First-principles data

Crystal, Symmetry, System, Theory, Remark, Result, measured
Cd₃Hg₃S₅Te, P3m1, "substitutional Ga on the Hg site (site 3 of 3), 1 in 9", DFT (LDA), -, computed gap between filled and empty levels 0.000 eV, -
MgSnO₂, Pmm2, "substitutional Ge on the Sn site (site 1 of 2), 1 in 6", DSH, -, computed widest gap near the Fermi level 2.554 eV; computed gap between filled and empty levels 2.554 eV, -
Fr₂VOF₅, I4mm, -, GAM, -, computed widest gap near the Fermi level 2.665 eV; computed gap between filled and empty levels 2.665 eV, -
Zr₂TaNb₃N₂, Imma, -, PET-OMat-S (machine-learned potential), -, transverse speed of sound in a polycrystal 2.598 km/s; elastic Debye temperature 348.6 K, -
La₃ScLu₄S₁₂, Pm, -, DFT (r2SCAN), -, volume 23.6 Å³/atom, -
CaHe2ZrF6, Fm-3m, "(110) surface, 12.1 Å film", HSE12, -, ionization energy 10.76 eV, -
KSrBr₃, Cmcm, "substitutional Se on the Br site (next to 2 K and 2 Sr), 1 in 18", hybrid DFT (HSE06), doubtful, largest spin moment on one atom 0.762 μB, -
CaPbHf₂O₆, Imm2, "neutral Ca on the Pb site, 40-atom cell, from the pure elements", DFT-PBEsol, -, formation energy -4.16 eV, -
Ca5PdAg4, P4/mmm, -, PET-OMat-S (machine-learned potential), -, formation energy -0.40 eV/atom, -
Ba₄Ca₈Al₃Pb, Cm, -, DFT (r2SCAN), -, density of states within about 0.4 eV of the Fermi level 0.802 states/eV per atom; energy of mixing from BaCa2Al and BaCa2Pb in the Cmcm structure 1.416 meV/atom, -
Cr3Rh4, C2/m, -, DFT (r2SCAN), -, volume 12.8 Å³/atom, -
Ba₃SiCl₂, Immm, "(100)-oriented surface, 4.7 Å film", hybrid DFT (HSE06), -, ionization energy 2.23 eV, -
TiMnSe₄, C2/m, "nanosheet, 2 layers", rev-vdW-DF2, -, work function 5.40 eV, -
Zr3NbC2N2, P-6m2, "neutral C vacancy, 32-atom cell, from the pure elements", DFT-PBEsol, -, formation energy 0.79 eV, -
Hf₃TaN₄, Pmm2, "substitutional Zr on the Hf site (site 2 of 3), 1 in 12", hybrid DFT (HSE06), -, substitution energy -0.20 eV, -
Mg₂CuNiGe₂, Ibam, "(010)-oriented surface, 18.5 Å film", DFT-PBEsol, -, work function 3.78 eV, -
TiPd₂Sn, -, "(110)-oriented slab, about 9 Å thick, with Fe for the outermost Pd", DFT-PBEsol, doubtful, mean distance to the nearest neighbour 2.501 Å; height between the outermost atoms 7.095 Å; distance from a replaced site to the nearest atom of the rest of the film 2.281 Å, -
PtZn7Ag, Fmm2, -, HISS, -, volume 14.7 Å³/atom, -
BaCu₄As₂, R3̄m, "neutral Cu monovacancy (13-fold site), 28-atom cell, from the pure elements", MACE-MPA-0 (machine-learned potential), -, formation energy 0.08 eV, -
LaAuS₂, Pc, "neutral S self-interstitial, 32-atom cell, from the pure elements", DFT (LDA), doubtful: it includes the strain energy of another functional's geometry, formation energy -0.60 eV, -
SnGe₆Si, Cm, "neutral Ge monovacancy (site 10 of 12), 48-atom cell", DFT-PBEsol, doubtful: it relaxed to a cell whose proportions differ from the given one's by over 8%, density of states within about 0.4 eV of the Fermi level 0.143 states/eV per atom, -
In₃Al₃N₄P₂, P1, "substitutional Ge on the P site (next to 4 Al), 1 in 4", HISS, -, computed gap between filled and empty levels 0.000 eV, -
LiCl, P4₂/mnm, -, DFT-PBEsol, -, computed band gap 5.81 eV, LiCl (Fm-3m): band gap 9.4 eV
YRhAu2, I-4m2, -, DFT (r2SCAN), -, density of states within about 0.4 eV of the Fermi level 0.393 states/eV per atom, -
ZrCuGa, P6̄m2, "(112̄0)-oriented surface, 8.3 Å film", r2SCAN+D3(BJ)-ATM, "doubtful: the cells may differ in a second way, such as a distortion that only some of them made, so their differences needn't come from the stated change", density of states within about 0.2 eV of the Fermi level 0.789 states/eV per atom, -
Ta₂SiGe, Pmm2, "neutral Si monovacancy, 32-atom cell", MS-PBEl, -, density of states within about 0.4 eV of the Fermi level 0.484 states/eV per atom, -
GaAl2BAs4, Pmm2, "Si substituting for Ga, 1 in 4", hybrid DFT (HSE06), doubtful: it includes the strain energy of another functional's geometry, substitution energy 1.80 eV, -
MgPtSi, Pnma, "Sn substituting for Si, 1 in 16", r2SCAN+D3(BJ)+SOC, -, density of states within about 0.4 eV of the Fermi level 0.283 states/eV per atom, -
FeAs₂O, Pmc2₁, "neutral O monovacancy, 32-atom cell", hybrid DFT (HSE06), -, computed widest gap near the Fermi level 1.055 eV; computed gap between filled and empty levels 1.055 eV; net spin moment of the cell 0.000 μB; largest spin moment on one atom 3.421 μB, -
TiAl₅, C2/m, "(010)-oriented surface, 12.8 Å film", hybrid DFT (HSE06), -, density of states within about 0.2 eV of the Fermi level 0.396 states/eV per atom, -
HgZn₃S₄, P4̄3m, "substitutional In on the Hg site, 1 in 4", hybrid DFT (HSE06), doubtful: it includes the strain energy of another functional's geometry, substitution energy 0.51 eV, -
SnPtO₄, P2/m, "neutral Sn on the Pt site, 24-atom cell", DFT-PBEsol, -, mean outward shift of the defect site's first shell of neighbours 0.040 Å; largest shift of a host atom 0.077 Å, -